DFT results

In the lab, unstrained CuNbO3 (C2/m) shows a volume of 13.54 Å³/atom (diffraction). We ran r²SCAN on CuNbO3 (space group C2/m) (+1.5% biaxial strain in the (100) plane) and found that its cell volume per atom is 14.1 A^3/atom.
We ran HSE06 on Ru3Pt (space group Pm-3m) (using the Fe3Pt cell parameters) and found that its density of states within about 0.2 eV of the Fermi energy is 0.731 states/eV per atom and its mean Fermi velocity ⟨vF⟩ is 7.635 10⁵ m/s.
When TiTaHfRu3 (space group P3m1) is calculated with PET-MAD-S 1.6 (machine-learned potential), the arithmetic mean of the Voigt and Reuss shear moduli is 84.52 GPa, the Young's modulus (Voigt–Reuss–Hill average) is 216.3 GPa, the elastic stiffness c11 is 271.6 GPa, the elastic stiffness c12 is 105.7 GPa, the elastic stiffness c13 is 112.0 GPa and the elastic stiffness c33 is 268.9 GPa.
When Ga6N2P3As (space group P3m1) (under biaxial strain of +3% in the (0001) plane) is calculated with PBEsol, the density of states within about 0.4 eV of the Fermi energy is 0.062 states/eV per atom, the elastic strain energy is 18.22 meV atom⁻¹ and the mean biaxial stress (tension positive) is 5.344 GPa.